DFT results

CsAsTe2 in R3m was studied in PBEsol+D3(BJ), where its calculated direct gap E_g,dir equals 1.224 eV.
GaAl3N4 in P-43m was studied in DFT-HSE06, where its calculated direct gap E_g,dir equals 4.657 eV. In the lab, Al0.75Ga0.25N (alloy, wurtzite, P63mc) shows a band gap of 5.25 eV (film, 300 K, deep-UV photoluminescence).
InAl3Se4 in P63mc (at 1.5 GPa) was studied in DD-r2SCANH, where its calculated direct gap E_g,dir equals 2.901 eV.
CaZn2PI3 in Pm was studied in GW (G0W0 from HSE06), where its calculated direct gap E_g,dir equals 4.105 eV.
Within PBE0-1/3, Al6As5Sb in P3m1 is found to have a calculated direct gap E_g,dir of 2.743 eV.
Within DFT-r2SCAN, InAlAsSb in Pmm2 (0.5 GPa) is found to have a calculated direct gap E_g,dir of 0.595 eV.
Within DFT-PBEsol, K3NaS2 in P-4m2 is found to have a calculated direct gap E_g,dir of 2.337 eV.
Within DD-PBE0, MgHgTe2 in Pmn21 (4 GPa) is found to have a calculated direct gap E_g,dir of 1.594 eV.
Within DFT-r2SCAN, PtS in P42/mmc (+2% uniaxial strain along [100], other dimensions held) is found to have a calculated direct gap E_g,dir of 0.669 eV. In experiments on PtS (tetragonal, B17, P42/mmc), the band gap is 0.64 eV (polycrystal, thermal gap, p-type).
Within LC-ωPBE, B2Al5As4Sb3 in R3m is found to have a calculated direct gap E_g,dir of 4.016 eV.
Within AM05, Ga4BAs5 in R3m (+1% axial strain along [11-20] at fixed cross-section) (remark: doubtful: the gap is so narrow that the bands may be crossed or inverted) is found to have a calculated direct gap E_g,dir of 0.062 eV.
Within ωB97X, NaAg3ZrS4 in P-43m is found to have a calculated direct gap E_g,dir of 7.399 eV.
Within DFT-HSE06, AlNbO4 in P21212 is found to have a calculated direct gap E_g,dir of 4.096 eV.
Within HSE12s, InAl3As2Sb2 in R3m is found to have a calculated direct gap E_g,dir of 1.125 eV.
Within LMBJ, GaO in I4/mmm is found to have a calculated direct gap E_g,dir of 3.384 eV.
Within DFT-r2SCAN, Mg2ScTaO6 in R3 (-0.75% (0001) biaxial strain) is found to have a calculated direct gap E_g,dir of 5.064 eV.